Computed values

[HSE06] ZrPtNi4 (space group F-43m, cubic), pressurized to 2.5 GPa (remark: without LO-TO splitting): highest zone-center phonon frequency = 382 cm⁻¹
[PET-OMat-S (machine-learned potential)] La2RhPd (space group P4/mmm) (remark: without LO-TO splitting): highest zone-center phonon frequency = 135 cm⁻¹
[PBEsol] TiCuB (space group Cmcm), -0.75% biaxial strain in the (001) plane (remark: without LO-TO splitting): highest zone-center phonon frequency = 864 cm⁻¹
[HSE12] MnIn (space group P6/mmm, hexagonal), uniaxial strain ∥ [11-20]: +2% (remark: without LO-TO splitting): highest zone-center phonon frequency = 235 cm⁻¹
[r²SCAN] LiRuF6 (space group R-3, rhombohedral) (remark: without LO-TO splitting): highest zone-center phonon frequency = 663 cm⁻¹
[HSE06+D3] ordered HfS1.5Se0.5 (space group Pm, monoclinic), under biaxial strain of -2.25% in the (100) plane, other dimensions fixed (remark: without LO-TO splitting): highest zone-center phonon frequency = 339 cm⁻¹
[HSE06] CsRbThSnS4 (space group P2/m, monoclinic) (remark: without LO-TO splitting): highest zone-center phonon frequency = 294 cm⁻¹
[LDA] Y3InS6 (space group R3, rhombohedral) (remark: without LO-TO splitting): highest zone-center phonon frequency = 333 cm⁻¹
[r²SCAN] CaNb2O6 (calcium metaniobate) (space group C2/m, monoclinic), under biaxial strain of +1% in the (001) plane, other dimensions fixed (remark: without LO-TO splitting): highest zone-center phonon frequency = 857 cm⁻¹ [experimental value: unstrained CaNb2O6 (Pbcn): highest zone-centre phonon 904 cm⁻¹ (powder, FT-Raman at room temperature)]
[PET-MAD-S 1.6 (machine-learned potential)] Al6BAs7 (space group R3m, rhombohedral) (remark: without LO-TO splitting): highest zone-center phonon frequency = 618 cm⁻¹
[HISS+SOC] Ba2Ag (space group P-3m1) (remark: without LO-TO splitting): highest zone-center phonon frequency = 86 cm⁻¹
[Stillinger-Weber (force field)] ordered Hg0.8Cd0.2Se0.2Te0.8 (space group R3m, rhombohedral), sheared by +2.4% between the [11-20] and [0001] axes (remark: without LO-TO splitting): highest zone-center phonon frequency = 201 cm⁻¹
[r²SCAN] Ba4BiTe2I (space group I4/mmm) (remark: without LO-TO splitting): highest zone-center phonon frequency = 103 cm⁻¹
[HSE06] Sr3Ga2O6 (space group I4/mmm) (remark: without LO-TO splitting): highest zone-center phonon frequency = 660 cm⁻¹
[LDA] NiCu2Al (space group P4/mmm) (remark: without LO-TO splitting): highest zone-center phonon frequency = 333 cm⁻¹
[r2SCAN+D3(BJ)] Li2TiI6 (space group R-3, rhombohedral) (remark: without LO-TO splitting): highest zone-center phonon frequency = 275 cm⁻¹
[HSE06] Fe2Pd4CuPt (space group Cmmm, orthorhombic), pressurized to 16 GPa (remark: without LO-TO splitting): highest zone-center phonon frequency = 277 cm⁻¹
[SevenNet-0 (machine-learned potential)] BaSWO6 (space group P3, trigonal) (remark: doubtful: it relaxed to a cell whose proportions differ from the given one's by over 8%; without LO-TO splitting): highest zone-center phonon frequency = 908 cm⁻¹
[PBEsol] ordered Ba0.5Sr0.5PtGe3 (space group Amm2, orthorhombic), uniaxial strain ∥ [001]: -1.5% (remark: without LO-TO splitting): highest zone-center phonon frequency = 238 cm⁻¹
[PBEsol] Mg2GaGe (space group Amm2, orthorhombic) (remark: without LO-TO splitting): highest zone-center phonon frequency = 278 cm⁻¹
[r2SCAN+D4] Rb4AuI3 (space group Cmmm, orthorhombic) (remark: without LO-TO splitting): highest zone-center phonon frequency = 92 cm⁻¹
[PET-MAD-S 1.6 (machine-learned potential)] ordered Ba0.25Sr0.75HAs (space group Imm2, orthorhombic) (remark: without LO-TO splitting): highest zone-center phonon frequency = 2371 cm⁻¹
[PET-OMAD-S (machine-learned potential)] SrCaS2 (space group R-3m) (remark: without LO-TO splitting): highest zone-center phonon frequency = 254 cm⁻¹
[r²SCAN] MgNb2O6 (magnesium niobate) (space group P2_1/c, monoclinic) (remark: without LO-TO splitting): highest zone-center phonon frequency = 865 cm⁻¹ [experimental value: MgNb2O6 (Pbcn): highest zone-centre phonon 906.8 cm⁻¹ (powder, doped, Raman)]